Simulation summary

Formula; Symmetry; Case; Method; Remark; Result; measured
antifluorite Li2Te; -; -4.5% [001] uniaxial strain; GW (G0W0@PBE); -; calculated energy band gap 3.5 eV; -
zinc-blende GaAs; F-43m; -1.5% equibiaxial strain in (001); rSCAN; -; mean atomic volume 23 A^3/atom; unstrained GaAs (F-43m): volume 22.59 Å³/atom (diffraction)
CdB2ZrO6; R-3; -1% equibiaxial strain in (0001); rVV10; -; calculated min. direct gap 4.314 eV; -
MgAl2HfO6; R32; -; PBE0@PBE; -; calculated energy band gap 6.2 eV; -
GdFe10Si2; Immm; -; PBE+U; -; maximum atom-resolved spin moment 7.040 μ_B; -
Cs4AsF; R-3m; -; PBE+D3(BJ); doubtful: the gap is so narrow that the bands may be inverted; CBM effective mass 0.19 mₑ; -
Hg2PI; R3m; -; SevenNet-l3i5 (machine-learned potential); doubtful: it relaxed to a cell whose proportions differ from the given one's by over 8%; "C11 50.92 GPa; C12 24.62 GPa; C13 2.02 GPa; C33 3.75 GPa; C44 -0.04 GPa"; -
Ni3Sn4; C2/m; -0.5% [001] uniaxial strain; PBEsol; -; "a-axis lattice constant 12.13 Å; cell parameter along the b axis 4.042 Å; c-axis length 5.162 Å; D_calc 8.853 g/cm³; average nearest-neighbor distance 2.568 Å; smallest first-neighbour distance of nickel 2.516 Å"; "Ni3Sn4 (C2/m): a = 12.214, b = 4.06, c = 5.219 Å (diffraction, on the paper's own axes); unstrained Ni3Sn4 (C2/m): density 8.65 g/cm³ (298 K)"
AlB2-type NbB2; P6/mmm; -; optB88-vdW; doubtful: it includes the strain energy of another functional's geometry; ΔHf -0.7 eV per atom; formation enthalpy -251.2 kJ/mol, or -0.8678 eV/atom (298 K)
GeSi2O6; C222; with the lattice vectors of SnSi2O6; LDA; -; calculated energy band gap 3.3 eV; -
KAlF4; I-4m2; -; PET-MAD-S 1.6+D3(BJ) (machine-learned potential); -; minimum optical phonon frequency ω_min at the Γ point (imaginary modes negative) -57.60 cm⁻¹; -
CdI2-type PtSe2; -; (0001) plane strained biaxially by +3%, remaining dimensions unchanged; PBE+D3(BJ); -; "average DOS within approximately ±0.2 eV of the Fermi level 0.255 states/eV per atom; strain energy per atom 26.24 meV/atom; ⟨σ∥⟩ (tension positive) 6.639 GPa"; -
Ru5Pt3; P-6m2; -; MACE-MPA-0 (machine-learned potential); -; mean atomic volume 15 A^3/atom; -
ordered HfGe0.5Si0.5O4; Cmm2; -; optB86b-vdW; -; ΔHf -2.9 eV per atom; -
GeC3O8; C2; -; mBJ; -; harmonic mean of the directional hole effective masses 2.748 mₑ; -
SrCaScIrO6; F-43m; -; PBEsol; -; total magnetic moment per atom 0.0 μ_B/atom; -
NbP; I41md; +1% equibiaxial strain in (001); PBE; -; minimum optical phonon frequency ω_min at the Γ point (imaginary modes negative) 173.9 cm⁻¹; -
ordered AlP0.75As0.25; Amm2; -3.6% equibiaxial strain in (001); GFN1-xTB (tight binding); -; minimum optical phonon frequency ω_min at the Γ point (imaginary modes negative) 56.04 cm⁻¹; -
ordered Ga0.4Al0.6P; R3m; -; BLYP; -; harmonic mean of the directional hole effective masses 0.266 mₑ; -
ordered NaTa0.5Nb0.5O3; R-3; -; SevenNet-l3i5 (machine-learned potential); -; mean atomic volume 12 A^3/atom; -
ordered Hf0.4Zr0.6N; I4/mmm; with the lattice vectors of Hf2Ti3N5; LDA; doubtful; average DOS within approximately ±0.2 eV of the Fermi level 0.261 states/eV per atom; -
Au2CdGeO4; P-3m1; -; PBE+D3(BJ); -; calculated energy band gap 0.0 eV; -
GaAl2As2Bi; P3m1; -; HSE06+D3(BJ); -; calculated energy band gap 0.0 eV; -
Zr2Ag; Cmmm; -; PBE; -; ΔHf 0.0 eV per atom; -
LiCaMg2; P4/mmm; (001) plane strained biaxially by +3.6%, remaining dimensions unchanged; PBE; doubtful; strain energy per atom 10.78 meV/atom; -
CaAs2O6; P-31m; -; WC; -; calculated energy band gap 3.2 eV; -
BaSrHfSnO6; F-43m; +1.5% strain along [110], no Poisson relaxation; PBEsol; -; "average nearest-neighbor distance 2.228 Å; smallest first-neighbour distance of oxygen 2.052 Å; distance from O to its farthest first-shell neighbor 2.072 Å"; -
HgPtP; P4/nmm; pressure: 1.5 GPa; PBE; -; calculated energy band gap 0.0 eV; -
CaMgO2; Imma; -; rigid-ion Morse (force field); -; total-energy difference E − E(ordered P4/mmm) -39.27 meV/atom; -
Ti3InN4; Pm-3m; -; SevenNet-l3i5 (machine-learned potential); -; "longitudinal acoustic velocity (polycrystalline average) 8.372 km/s; isotropic aggregate VS 4.331 km/s; Debye temperature from elastic constants 659.0 K"; -
TiNbGe2Si2; C2; -; PET-OMAD-S (machine-learned potential); -; mean atomic volume 15 A^3/atom; -
ZrNbSi4; F222; -; PBEsol; -; "D_calc 5.389 g/cm³; average nearest-neighbor distance 2.593 Å; a-axis lattice constant 4.931 Å; cell parameter along the b axis 8.441 Å; c-axis length 8.779 Å; average distance from the Nb site to its 10 nearest neighbors 2.756 Å"; -